{"formula": "Ba2Mg2As2O", "sg": "I4/mmm", "xc": "MACE-MPA-0 (machine-learned potential)", "lowest zone-center optical phonon frequency (negative if imaginary) [cm-1]": 62.24}
{"formula": "RuAu", "sg": "P-3m1", "xc": "PBEsol+DMFT", "highest long-lived on-site d-electron moment in the paramagnetic (PM) phase [μB]": 0.151, "largest unscreened (instantaneous) d-shell local moment [μB]": 1.604, "quasiparticle mass renormalisation": 1.188}
{"formula": "Cs2MgC2O6", "sg": "R-3m", "xc": "HSE06 hybrid DFT", "calculated band gap [eV]": 4.81}
{"formula": "Co4Ni", "sg": "Immm", "case": "+2.4% biaxial strain in the (100) plane, other dimensions held", "xc": "PET-OMat-S (machine-learned potential)", "E_strained − E_unstrained [meV per atom]": 16.73, "direction-averaged in-plane stress σip (positive for tension) [GPa]": 9.895}
{"formula": "LaZn2HgSi", "sg": "Fmm2", "xc": "SevenNet-0 (machine-learned potential)", "remark": "doubtful: it relaxed to a cell whose proportions differ from the given one's by over 8%", "largest normal-mode wavenumber at the simulation cell's Brillouin-zone center [cm-1]": 245.0, "alloy formation enthalpy from the I4mm parent compounds LaZn3Si and LaHg3Si [meV per atom]": -11.67}
{"formula": "NbMo4", "sg": "R-3m", "xc": "HISS", "remark": "without LO-TO splitting", "highest-frequency Γ mode without LO–TO splitting [cm-1]": 263}
{"formula": "Ca2CdTeO6", "sg": "R3", "xc": "B3LYP", "calculated minimum direct band gap [eV]": 4.102, "observed": "Ca2CdTeO6 (P21/c): band gap 3.9 eV (powder, diffuse reflectance)"}
{"formula": "Rh2Zr3Cd", "sg": "Fmmm", "case": "lattice fixed to that of Rh2CdIn3", "xc": "HSE06 hybrid DFT", "calculated band gap [eV]": 0.00}
{"formula": "Hf5TiS6", "sg": "P-62m", "xc": "r2SCAN meta-GGA", "density of states N(E) averaged over approximately EF ± 0.4 eV [states/eV per atom]": 0.129, "largest normal-mode wavenumber at the simulation cell's Brillouin-zone center [cm-1]": 360.8, "alloy formation enthalpy from the P-6m2 parent compounds TiS and HfS [meV per atom]": 5.904}
{"formula": "SrMnCoP2", "sg": "I-4m2", "xc": "DFT (PBEsol)", "volume per atom [Å³ per atom]": 16.0}
{"formula": "La2O2Te", "sg": "P-3m1", "xc": "SevenNet-l3i5 (machine-learned potential)", "volume per atom [Å³ per atom]": 22.8, "observed": "La2O2Te (I4/mmm): volume 22.13 Å³/atom (diffraction)"}
{"formula": "Cs2AgAuTe2", "sg": "P-6m2", "xc": "HSE06 hybrid DFT", "calculated band gap [eV]": 0.15}
{"formula": "SnGe2Te6", "sg": "C2/c", "xc": "HSE06 hybrid DFT", "calculated band gap [eV]": 1.14}
{"formula": "ordered Sn0.75Si0.25STe", "sg": "P1", "xc": "DD-r2SCANH", "calculated band gap [eV]": 2.11}
{"formula": "Li5AgIn2Al4Se12", "sg": "I-4", "xc": "MACE-MPA-0 (machine-learned potential)", "elastic stiffness coefficient c44 [GPa]": 25.47, "largest normal-mode wavenumber at the simulation cell's Brillouin-zone center [cm-1]": 359.8, "alloy formation enthalpy from the I-4 parent compounds Ag3InAl2Se6 and Li3InAl2Se6 [meV per atom]": 3.110, "νH": 0.290, "longitudinal wave velocity of the polycrystalline aggregate [km/s]": 3.841, "polycrystalline transverse sound velocity [km/s]": 2.090}
{"formula": "Pd5Cd", "sg": "Cmmm", "xc": "PET-OMat-S (machine-learned potential)", "lowest zone-center optical phonon frequency (negative if imaginary) [cm-1]": 105.8}
{"formula": "CaWO4", "sg": "P2/c", "xc": "DFT-LDA", "volume per atom [Å³ per atom]": 12.0, "observed": "CaWO4 (I41/a): volume 13.03 Å³/atom (diffraction)"}
{"formula": "CsScS2", "sg": "P63/mmc", "case": "uniaxial strain ∥ [1-100]: -4.5%, transverse dimensions constant", "xc": "HISS", "remark": "without LO-TO splitting", "highest-frequency Γ mode without LO–TO splitting [cm-1]": 406}
{"formula": "Mn7Al2", "sg": "P-3m1", "xc": "r2SCAN meta-GGA", "remark": "doubtful; without LO-TO splitting", "highest-frequency Γ mode without LO–TO splitting [cm-1]": 341}
{"formula": "IrNi5", "sg": "Cmmm", "xc": "SevenNet-l3i5 (machine-learned potential)", "remark": "without LO-TO splitting", "highest-frequency Γ mode without LO–TO splitting [cm-1]": 278}
{"formula": "ordered Cd2Sn0.5Ge0.5O4", "sg": "C2/m", "xc": "DFT (PBEsol)", "arithmetic mean of the Voigt and Reuss shear moduli [GPa]": 41.66, "polycrystalline Young's modulus (Hill) [GPa]": 113.2, "νH": 0.358, "longitudinal wave velocity of the polycrystalline aggregate [km/s]": 5.245, "polycrystalline transverse sound velocity [km/s]": 2.464}
{"formula": "SiGeO4", "sg": "P1", "case": "at 6 GPa", "xc": "MACE-MPA-0 (machine-learned potential)", "remark": "without LO-TO splitting", "highest-frequency Γ mode without LO–TO splitting [cm-1]": 1086}
{"formula": "ordered In0.4Al0.6As0.4Sb0.6", "sg": "Imm2", "xc": "r2SCAN meta-GGA", "D_calc [g/cm³]": 4.751, "mean nearest-neighbour distance [Å]": 2.619, "cell length a [Å]": 4.338, "unit-cell edge length b [Å]": 4.338, "c-axis length [Å]": 30.68, "mean Al-site bond distance (CN = 4) [Å]": 2.616}
{"formula": "CuGaC4PN3", "sg": "R3m", "xc": "r2SCAN meta-GGA", "total (electronic + ionic) dielectric constant": 3.5}